monoclinic SrLuAl4Ge4 (strontium lutetium aluminum germanide) (P2/m), +2.4% biaxial strain in the (001) plane; PBE; lattice parameter along the a axis 7.087 angstrom; length of lattice vector b 4.366 angstrom; c lattice constant 7.322 angstrom; ρ 4.845 g/cm³; mean nearest-neighbor separation 2.668 angstrom; shortest center-to-vertex distance in the Al coordination polyhedron 2.547 angstrom
In2Te3 (Imm2), +1% uniaxial strain along [001]; PBE; lattice parameter along the a axis 4.456 angstrom; length of lattice vector b 13.38 angstrom; c lattice constant 6.451 angstrom; ρ 5.288 g/cm³; mean nearest-neighbor separation 2.808 angstrom; shortest center-to-vertex distance in the Te coordination polyhedron 2.768 angstrom; vs measured: unstrained In2Te3 (cubic, F-43m): density 5.75 g/cm³ (298 K)
BeZn3O4 (I-42m); PBEsol; lattice parameter along the a axis 4.378 angstrom; c lattice constant 8.636 angstrom; ρ 5.399 g/cm³; mean nearest-neighbor separation 1.780 angstrom
orthorhombic iron diselenide, +1.5% uniaxial strain along [001]; PBE (remark: doubtful); lattice parameter along the a axis 4.783 angstrom; length of lattice vector b 5.780 angstrom; c lattice constant 3.660 angstrom; ρ 7.017 g/cm³; mean nearest-neighbor separation 2.370 angstrom; shortest center-to-vertex distance in the Fe coordination polyhedron 2.370 angstrom; vs measured: FeSe2 (Pnnm): a = 4.8, b = 5.782, c = 3.583 Å (diffraction, on the paper's own axes); unstrained FeSe2 (ferroselite, Pnnm): density 7.134 g/cm³ (298 K, X-ray cell volume)
monoclinic Ge2SiN4 (P21/m), -1% uniaxial strain along [100]; PBEsol; lattice parameter along the a axis 7.834 angstrom; length of lattice vector b 3.040 angstrom; c lattice constant 7.951 angstrom; ρ 4.606 g/cm³; mean nearest-neighbor separation 1.783 angstrom; shortest center-to-vertex distance in the Si coordination polyhedron 1.733 angstrom
rhombohedral intermetallic Pd14Ni6Bi7 (R-3); PBE; lattice parameter along the a axis 12.12 angstrom; c lattice constant 11.06 angstrom
rhombohedral GdYO2 (gadolinium yttrium oxide) (R3m), +2% biaxial strain in the (0001) plane; PBE; lattice parameter along the a axis 3.852 angstrom; c lattice constant 18.24 angstrom; ρ 5.912 g/cm³; mean nearest-neighbor separation 2.300 angstrom; shortest center-to-vertex distance in the Gd coordination polyhedron 2.361 angstrom; longest Gd bond length in the first coordination shell 2.377 angstrom
Al2NP (P-6m2), at 6 GPa; PBE+D3(BJ); lattice parameter along the a axis 3.630 angstrom; c lattice constant 5.182 angstrom; ρ 2.779 g/cm³; mean nearest-neighbor separation 2.096 angstrom; shortest center-to-vertex distance in the P coordination polyhedron 2.096 angstrom; longest P bond length in the first coordination shell 2.096 angstrom
beta-Fe2PO5 (I41/amd), +1% uniaxial strain along [110]; r2SCAN; lattice parameter along the a axis 5.357 angstrom; c lattice constant 12.45 angstrom; ρ 4.140 g/cm³; mean nearest-neighbor separation 1.726 angstrom; shortest center-to-vertex distance in the Fe coordination polyhedron 2.053 angstrom; longest Fe bond length in the first coordination shell 2.079 angstrom; vs measured: unstrained Fe2PO5 (α, Pnma): density 4.039 g/cm³ (single crystal); unstrained Fe2PO5 (I41/amd): a = 5.342, c = 12.485 Å (17 K, diffraction)
rhombohedral ordered Mg0.5Cd0.5SnO3 (R3), at 3 GPa; PBE; lattice parameter along the a axis 5.427 angstrom; c lattice constant 14.47 angstrom; ρ 6.345 g/cm³; mean nearest-neighbor separation 2.081 angstrom; shortest center-to-vertex distance in the O coordination polyhedron 2.058 angstrom; longest O bond length in the first coordination shell 2.215 angstrom
monoclinic Zr2CN (C2/m); PBE; lattice parameter along the a axis 10.92 angstrom; length of lattice vector b 3.293 angstrom; c lattice constant 5.699 angstrom; ρ 6.862 g/cm³; mean nearest-neighbor separation 2.312 angstrom; lattice parameter β (conventional cell) 100.0 °
tetragonal Li4NbO4 (lithium niobium oxide) (I4/m); PBEsol; lattice parameter along the a axis 7.633 angstrom; c lattice constant 3.259 angstrom; ρ 3.230 g/cm³; mean nearest-neighbor separation 1.924 angstrom
rhombohedral ordered In0.75Ga0.25As0.5Sb0.5 (R3m); PBE; lattice parameter along the a axis 4.462 angstrom; c lattice constant 43.76 angstrom; ρ 5.333 g/cm³; mean nearest-neighbor separation 2.690 angstrom
heazlewoodite (nickel subsulphide), -1.5% biaxial strain in the (0001) plane; PBE; lattice parameter along the a axis 5.637 angstrom; c lattice constant 7.215 angstrom; ρ 6.026 g/cm³; mean nearest-neighbor separation 2.224 angstrom; shortest center-to-vertex distance in the Ni coordination polyhedron 2.224 angstrom; longest Ni bond length in the first coordination shell 2.518 angstrom; vs measured: unstrained Ni3S2 (hazelwoodite, R32): density 5.91 g/cm³ (from unit cell); unstrained Ni3S2 (heazlewoodite, R32): a = 5.741, c = 7.139 Å
orthorhombic silicon dioxide (Pna21), +1.5% uniaxial strain along [001]; PBE; lattice parameter along the a axis 5.126 angstrom; length of lattice vector b 7.135 angstrom; c lattice constant 5.173 angstrom; ρ 2.109 g/cm³; mean nearest-neighbor separation 1.625 angstrom; shortest center-to-vertex distance in the O coordination polyhedron 1.624 angstrom; vs measured: unstrained SiO2 (amorphous, fused quartz): density 2200 kg/m³ (298 K)
hP12-WB2 (P63/mmc), at 8 GPa; PBEsol; lattice parameter along the a axis 2.977 angstrom; c lattice constant 13.87 angstrom; ρ 12.82 g/cm³; mean nearest-neighbor separation 1.919 angstrom; average nearest-neighbor distance at the 10-coordinate W site 2.320 angstrom; vs measured: WB2 (P63/mmc) at ambient pressure: a = 2.986, c = 13.887 Å (polycrystal, Guinier X-ray powder diffraction); WB2 (hexagonal) at ambient pressure: density 12.75 g/cm³